First-principles data

HSE run on NiSnO3 (#161) finished: calculated energy band gap = 3.03 eV
r2SCAN+rVV10 run on Sr5Al2Sb6 (#55) finished: calculated energy band gap = 0.33 eV
G0W0 with spin-orbit coupling run on thenardite-type Ag2SO4 finished: calculated energy band gap = 3.63 eV; vs measured: band gap = 3.86 eV (orthorhombic, powder, 300 K, UV-vis-NIR diffuse reflectance)
evGW0 run on Ge3I4Br2 (#164) finished: calculated energy band gap = 2.57 eV
HSE run on cubic Rb3Sb finished: calculated energy band gap = 1.21 eV; vs measured: band gap = 1.0 eV (cubic, Li3Bi type, p-type)
r²SCAN run on Ti3NbIn2N2 (#156) finished: calculated energy band gap = 0.00 eV
r²SCAN run on SrIn2Pb4 (#2) finished: calculated energy band gap = 0.00 eV
r2SCAN+U run on CuMg4O5 (#11) finished: calculated energy band gap = 2.14 eV